Simulation summary

We ran EAM (force field) on a (110)-oriented Fe2CoPd surface (space group P4/mmm, tetragonal) (5.7 Å film) and found that its surface energy per unit area is 1.74 J/m2.
We ran DFT-PBEsol on a (11-20)-oriented Ge2Sn surface (space group P-3m1, trigonal) (8.4 Å film, hydrogen-capped) and found that its surface energy referenced to the bulk and molecular H2 is 0.373 J/m2.
We ran DFT-PBEsol on NbRu2Ti (space group Fm-3m, cubic) and found that its cell volume per atom is 14.8 A^3/atom.
We ran DFT-PBE on Ga7As4Sb3 (space group R3, rhombohedral) and found that its elastic stiffness coefficient c44 is 29.34 GPa, its ν (Hill average) is 0.237, its empirically estimated Vickers hardness is 4.950 GPa, its longitudinal wave velocity of the polycrystalline aggregate is 4.280 km/s, its S-wave velocity of the polycrystalline material is 2.511 km/s and its elastic Debye temperature θ_D is 278.7 K.
When the (100) surface of Ni2MnGa (space group I4/mmm) (3.8 Å film) is calculated with MACE-MPA-0 (machine-learned potential), the surface energy per unit area is 1.65 J/m2.
In the lab, bulk AgCl (Fm-3m) shows a band gap of 3.2 eV (298 K). We ran DFT (r2SCAN) on the (001) surface plane of chlorargyrite (AgCl) (5.5 Å film) and found that its calculated band gap is 1.92 eV.
We ran DFT (LDA) on Ge4SnSiN8 (space group P1) (remark: doubtful) and found that its hole effective mass (harmonic mean over directions) is 1.387 m₀.
When RbZnBr3 (space group P6_3/mmc, hexagonal) is calculated with DFT-PBEsol, the cell volume per atom is 29.5 A^3/atom.
When Nb4Co4Sn3Pb (space group P-43m, cubic) is calculated with DFT-PBEsol, the ΔH_f is -0.29 eV/atom.
When a (11-20)-oriented NiAs-type NiBi surface (6.2 Å film) is calculated with MACE-MPA-0 (machine-learned potential), the surface energy per unit area is 0.82 J/m2.
When neutral Se(S) (site 2 of 3) in ordered ZnS0.6Se0.2Te0.2 (space group Imm2, orthorhombic) (30-atom cell, from the pure elements) is calculated with DFT (r2SCAN), the defect formation enthalpy ΔH_f is 0.26 eV.
We ran DFT (LDA) on a (010)-oriented ordered In0.5Ga0.5N surface (space group Pmc2_1, orthorhombic) (5.9 Å film) and found that its ionization energy is 5.51 eV.
When a (100)-oriented ordered Sn0.5Si0.5O2 surface (space group I-4, tetragonal) (13.1 Å film) is calculated with DFT-PBEsol, the ionization energy is 8.09 eV.
In the lab, GaSe (P63mc) shows a band gap of 2.3 eV (film, 3 layers, 77 K, scanning tunnelling spectroscopy). We ran DFT (LDA) on a nanosheet of 4H-GaSe (1 layer) and found that its calculated band gap is 1.88 eV.
We ran SevenNet-l3i5 (machine-learned potential) on Pb substituting for In in InGa3S4 (space group P3m1) (1 in 4) (remark: doubtful: it includes the strain energy of another functional's geometry) and found that its substitutional energy is 0.88 eV.
We ran PBE+D3(BJ) on a nanosheet of ordered W0.5Mo0.5S1.25Se0.75 (space group Cm, monoclinic) (1 layer) (remark: doubtful) and found that its ionization energy is 5.40 eV.